1. Ta5Ti3C8 (space group R3m), Nb substituting for Ta (site 3 of 5), 20% Nb: r2SCAN a-axis length 3.128 Å, lattice parameter c 61.12 Å, ⟨dNN⟩ (dopant site, 6-fold coordination) 2.229 Å, change in average atomic volume 0.156 %
2. AsNb3P3Ta (space group C2, no. 5), substitutional Se impurity at the P site (Se_{P}) (next to 4 Nb and 2 Ta), 16.7% Se-doped: r2SCAN a-axis length 4.778 Å, b-axis length 11.57 Å, lattice parameter c 4.777 Å, ⟨dNN⟩ (dopant site, 6-fold coordination) 2.636 Å, change in average atomic volume 1.337 %
3. AsC2Nb4Zn (space group Amm2, no. 38): r2SCAN a-axis length 12.64 Å, b-axis length 3.250 Å, lattice parameter c 5.628 Å, calculated density 7.700 g cm⁻³, mean NN distance 2.334 Å, mean bond length at the As site for 6-fold coordination 2.637 Å
4. Ba3SbO6 (space group R-3), Sn substituting for Sb, 1 in 4: r2SCAN a-axis length 6.400 Å, lattice parameter c 14.88 Å, ⟨dNN⟩ (dopant site, 6-fold coordination) 2.062 Å, change in average atomic volume 0.486 %
5. Ga3Al3PAs5 (space group P1): r2SCAN a-axis length 3.988 Å, b-axis length 6.906 Å, lattice parameter c 10.54 Å
6. NbPt9Zn2 (space group P4/mmm, no. 123): r2SCAN a-axis length 3.931 Å, lattice parameter c 11.68 Å
7. As2CuIn4LiS4 (space group Pmn2_1, no. 31): r2SCAN a-axis length 4.125 Å, b-axis length 8.267 Å, lattice parameter c 16.89 Å, calculated density 4.657 g cm⁻³, mean NN distance 2.450 Å, mean bond length at the As site for 4-fold coordination 2.600 Å
8. A15 IrV3, substitutional Rh impurity at the Ir site (Rh_{Ir}), on 1 of 8 sublattice sites: r2SCAN a-axis length 4.755 Å, ⟨dNN⟩ (dopant site, 12-fold coordination) 2.662 Å, change in average atomic volume -0.065 %
9. Sn2Te3 (space group R-3m, no. 166), substitutional Br impurity at the Te site (Br_{Te}) (3-fold site), on 1 of 21 sublattice sites: r2SCAN+rVV10 a-axis length 4.250 Å, lattice parameter c 30.41 Å, ⟨dNN⟩ (dopant site, 3-fold coordination) 3.017 Å, change in average atomic volume 0.443 %
10. Cd4Al6O12S (space group I-43m): r2SCAN a-axis length 8.843 Å; vs measured: a = 8.82 Å (powder)
11. SiSn (space group P4_322, no. 95): PBEsol a-axis length 5.996 Å, lattice parameter c 5.937 Å, calculated density 4.568 g cm⁻³, mean NN distance 2.512 Å, minimum interatomic distance excluding H atoms 2.422 Å
12. HfNbNiSi2 (space group C2/m, no. 12), substitutional Mn impurity at the Ni site (Mn_{Ni}), on 1 of 6 sublattice sites: r2SCAN a-axis length 9.538 Å, b-axis length 3.834 Å, lattice parameter c 9.261 Å, ⟨dNN⟩ (dopant site, 4-fold coordination) 2.294 Å, change in average atomic volume 0.286 %